monoclinic tantalum diselenide (TaSe2) in C2/m
functional: r2SCAN
density: 8.09 g/cm³
energy above competing phases: 21 meV/atom
cohesive energy: 5.25 eV/atom
states at Fermi level: 0.42 per eV per atom
observed: TaSe2 (α): density 8.6 g/cm³

tetragonal Pt4CuGaGe in P4/mmm
functional: r2SCAN
formation energy: -0.48 eV per atom

orthorhombic vanadium monoxide (VO) in Pmmn
functional: a learned potential, at 300 K with vibrations, on a structure that the potential relaxed and DFT didn't
volume at 300 K with vibrations by a learned potential: 10.03 Å³ per atom
observed: VO (Fm-3m): volume 8.57 Å³/atom (diffraction)

tetragonal Ba3Ni4P4H2 in I4/mmm
functional: r2SCAN
root-mean-square Fermi velocity: 3.43 10⁵ m/s
ratio of the middle to the lowest plasma frequency: 3.0

monoclinic thallium antimony sulfide (TlSbS2) in Cm
functional: HSE06
formation energy: -0.30 eV per atom

S4Cl in Imm2
functional: r²SCAN+rVV10
density: 2.07 g/cm³
energy above competing phases: 68 meV/atom
cohesive energy: 2.76 eV/atom

hexagonal actinium bromide (AcBr3) in P63/m
functional: DD-r²SCANH with spin-orbit coupling
computed band gap: 6.09 eV

orthorhombic MnSiP in Aea2
functional: HSE06
computed least direct gap: 1.08 eV

tetragonal BaCu2S2
functional: r²SCAN+rVV10, with polar phonons by Feynman's polaron
mass of the electrons' large polaron: 0.322 mₑ

hexagonal cesium lithium tungstate (CsLiWO4) in P63
functional: r2SCAN
formation energy: -2.42 eV per atom

monoclinic dilead molybdate (Pb2MoO5) in C2/m
functional: rev-vdW-DF2
volume: 17.5 Å³ per atom
observed: volume 17.19 Å³/atom (293 K, diffraction)

NaLiO2 in P63/mmc
functional: r2SCAN
electronic permittivity: 2.52
lowest optical vibration: 97 cm⁻¹
highest vibration at Γ, with the longitudinal shift: 877 cm⁻¹
polar coupling factor 1/ε∞ − 1/ε0: 0.229

orthorhombic aluminum orthoborate (AlBO3) in Imm2
functional: r2SCAN
remark: without LO-TO splitting
highest zone-center phonon frequency: 1522 cm⁻¹

cubic KNiHg8 in Fm-3m
functional: r2SCAN
density: 10.28 g/cm³
energy above competing phases: 115 meV/atom
cohesive energy: 0.93 eV/atom
states at Fermi level: 0.52 per eV per atom

tetragonal Na2CdSe2 in P-4m2
functional: r²SCAN+rVV10
volume: 26.4 Å³ per atom

LiScO2 in I41/amd
functional: r2SCAN
mean electron effective mass: 0.75 electron masses